Within r2SCAN+D3(BJ), AlGa$_{2}$Sb$_{3}$ in I$\bar{4}$m2 is found to have a transverse sound velocity v$_{t}$ of the polycrystalline aggregate of 2.589 km s⁻¹ and a Debye temperature (elastic) of 280.1 K. Within PBE, YIn2GaN4 in Cm is found to have a transverse sound velocity v$_{t}$ of the polycrystalline aggregate of 2.753 km s⁻¹ and a Debye temperature (elastic) of 368.7 K. Within PBEsol, Al$_{3}$As$_{2}$Sb in I$\bar{4}$m2 is found to have a transverse sound velocity v$_{t}$ of the polycrystalline aggregate of 2.989 km s⁻¹ and a Debye temperature (elastic) of 339.0 K. B$_{2}$NP in P$\bar{4}$m2 was studied in PBE+D3(BJ), where its transverse sound velocity v$_{t}$ of the polycrystalline aggregate equals 8.294 km s⁻¹ and its Debye temperature (elastic) equals 1321 K. SiSn in P63mc was studied in r²SCAN, where its transverse sound velocity v$_{t}$ of the polycrystalline aggregate equals 3.073 km s⁻¹ and its Debye temperature (elastic) equals 337.0 K. Al$_{4}$As$_{2}$PSb in P3m1 was studied in PBEsol, where its transverse sound velocity v$_{t}$ of the polycrystalline aggregate equals 3.157 km s⁻¹ and its Debye temperature (elastic) equals 364.2 K. Within PBEsol, GeSi$_{13}$ in R3 is found to have a transverse sound velocity v$_{t}$ of the polycrystalline aggregate of 4.868 km s⁻¹ and a Debye temperature (elastic) of 589.3 K. Within PBEsol, GeN$_{4}$Sn$_{2}$ in P2$_{1}$/m is found to have a transverse sound velocity v$_{t}$ of the polycrystalline aggregate of 2.677 km s⁻¹ and a Debye temperature (elastic) of 362.7 K. Within PBEsol, AsBrCaMg in Pmm2 is found to have a transverse sound velocity v$_{t}$ of the polycrystalline aggregate of 1.276 km s⁻¹ and a Debye temperature (elastic) of 136.0 K. Within MACE-MPA-0+D3(BJ) (machine-learned potential), Na$_{2}$O$_{4}$SnZn in P1 is found to have a transverse sound velocity v$_{t}$ of the polycrystalline aggregate of 3.290 km s⁻¹ and a Debye temperature (elastic) of 480.8 K. anatase O$_{2}$Ti was studied in r²SCAN, where its transverse sound velocity v$_{t}$ of the polycrystalline aggregate equals 4.001 km s⁻¹ and its Debye temperature (elastic) equals 595.8 K. Measurements on O2Ti (P42/mnm) find a Debye temperature of 781 K (from elastic constants, from Voigt-Reuss-Hill speeds of measured elastic constants). Measurements on O2Ti (rutile, P42/mnm) find a transverse speed of sound of 5.15 km/s (polycrystal). Within SevenNet-0 (machine-learned potential), NbNiSi in P4$_{2}$22 is found to have a transverse sound velocity v$_{t}$ of the polycrystalline aggregate of 2.047 km s⁻¹ and a Debye temperature (elastic) of 277.4 K.